Computed values

## monoclinic Ba1 Ga5 Ir2 (C2/m, no. 12)
PBEsol results
volume: 19.5 Å³ per atom

## LiTaCoGa (F-43m)
MACE-MPA-0 (machine-learned potential) results
volume: 12.9 Å³ per atom

## cubic O3 Pb1 Si1 (Pm3̄m, no. 221)
CAM-B3LYP results
volume: 10.2 Å³ per atom
experiment: O3 Pb1 Si1 (P2/c): volume = 14.93 Å³/atom (diffraction)

## tetragonal H4 Ni1 Sr2 (I4/mmm, no. 139)
PBEsol results
volume: 13.8 Å³ per atom

## monoclinic Fe1 Ni2 Pd3 (P2/m, no. 10)
r2SCAN results
volume: 13.1 Å³ per atom

## MgZn2-type YbCd₂
PBEsol results
volume: 23.4 Å³ per atom

## hexagonal Ag2 Ba1 Ga3 (P6/mmm, no. 191)
HSE12s results
volume: 21.9 Å³ per atom

## orthorhombic V1 W3 (Immm, no. 71)
r2SCAN+SOC results
volume: 15.2 Å³ per atom

## Hf2TaSi2 (P4/mbm)
PET-OMat-S (machine-learned potential) results
volume: 17.3 Å³ per atom

## monoclinic Li2 Mg1 S3 Se1 Si1 (Cm, no. 8)
PBEsol results
volume: 20.5 Å³ per atom

## monoclinic C1 Mo1 N5 Nb1 W4 (Pm, no. 6)
HSE06 results
remark: doubtful: this method may have relaxed the cell to another structure than the given one
volume: 10.2 Å³ per atom

## monoclinic Cd3 S3 Te2 Zn2 (Cm, no. 8)
PBEsol results
volume: 25.7 Å³ per atom

## trigonal Mo1 Nb1 Ti1 (P3m1, no. 156)
r2SCAN results
volume: 16.7 Å³ per atom

## trigonal O6 Sn1 W1 Zn1 (P3̄1c, no. 163)
PBEsol results
volume: 11.2 Å³ per atom

## tetragonal Br2 O1 Rb4 (I4/mmm, no. 139)
LDA results
volume: 33.2 Å³ per atom
experiment: volume = 36.52 Å³/atom (diffraction)

## orthorhombic Br3 K2 Tl1 (Immm, no. 71)
HSE06 results
volume: 37.6 Å³ per atom